DFT results

Compound  Space group  System  Method  Result  measured
PdICl  P-1  -  r²SCAN+rVV10  density 5.27 g/cm³; energy above competing phases 37 meV/atom; cohesive energy 2.86 eV/atom  -
tetragonal CsCuF4  I4/mcm  -  DFT (PBE)  density 3.49 g/cm³; energy above competing phases -30 meV/atom; cohesive energy 3.43 eV/atom  -
tetragonal LiAg2BaTe4  I4mm  -  PET-MAD, harmonic (on a structure that the potential relaxed and DFT didn't)  lowest optical phonon at Γ (negative if imaginary) by a learned potential -63 cm⁻¹; highest phonon at Γ without the LO shift by a learned potential 132 cm⁻¹; lowest phonon among the waves that double the cell (negative if imaginary) by a learned potential -63 cm⁻¹; most imaginary phonon (negative, or 0 if there is none) by a learned potential -63 cm⁻¹; top of the phonon spectrum by a learned potential 144 cm⁻¹  -
cubic KPtCrF6  F-43m  -  r²SCAN+U  largest atomic moment 2.52 μB; magnetisation 0.42 T; lead of parallel spins over the best other order 32 meV per magnetic atom  -
InGeTe  P-3m1  no spin  r²SCAN+rVV10  density 5.62 g/cm³; cohesive energy 3.33 eV/atom; states at Fermi level 0.01 per eV per atom  -
triclinic NaMnAsPO7  P1  -  r²SCAN+U  net magnetic moment 0.00 μB per atom  -
cubic SrNbO3  Fd-3m  -  DFT (r2SCAN)  net magnetic moment 0.09 μB per atom  -
monoclinic Li4CuCl5  C2/m  -  DFT (r2SCAN)  net magnetic moment 0.00 μB per atom  -
orthorhombic K2AgCuO4  Amm2  -  DFT (r2SCAN)  density 3.59 g/cm³; cohesive energy 3.44 eV/atom  -
tetragonal Rb4Co3FeO8  P4mm  -  r²SCAN+U  density 4.69 g/cm³; energy above competing phases 34 meV/atom  -
half-Heusler NbRuSb  F-43m  -  DFT (r2SCAN)  density 8.96 g/cm³; cohesive energy 5.62 eV/atom  -
monoclinic Lu2U3O10  C2/m  -  DFT (r2SCAN)  net magnetic moment 0.27 μB per atom  -
Tl2NiMnCl6  P4/mmm  -  r²SCAN+U  formation energy -1.27 eV per atom  -
PdTe2  P-3m1  -  DFT (PBE)  net magnetic moment 0.00 μB per atom  -
tetragonal MoFe3GaAl  P4/nmm  -  DFT (r2SCAN)  volume 12.9 Å³ per atom  -
monoclinic HfGeF8  C2/c  -  r²SCAN+rVV10  shear modulus 27 GPa; Young's modulus 67 GPa  -
cubic LaMn4As12  Im-3  -  DFT (r2SCAN)  volume 19.2 Å³ per atom  -
orthorhombic Li2FeO2  Immm  -  DFT (r2SCAN)  calculated band gap 0.94 eV  -
monoclinic CsAlSiO4  C2/m  -  r²SCAN+rVV10  formation energy -3.06 eV per atom  -
BaCaSn  F-43m  -  DFT (r2SCAN)  formation energy -0.70 eV per atom  -
LiAg(OH)2  C2  -  hybrid DFT (HSE06)  formation energy -1.07 eV per atom  -
triclinic Fe3Cr7O16  P1  transition: Curie  r²SCAN+U fit to orders  mean-field Curie temperature by the fit to orders 774 K; Curie-Weiss temperature by the fit to orders -380 K  -
K2Cu2TiSe4  P222  gap: HSE06, wavelength: 589, thickness: 500  r²SCAN with independent particles and HSE06's gap, at long wavelengths  long-wave refractive index by independent particles 2.46; long-wave birefringence by independent particles 0.272  -
cubic ZrN  -  -  hybrid DFT (HSE06)  volume 11.9 Å³ per atom  volume 11.99 Å³/atom (diffraction)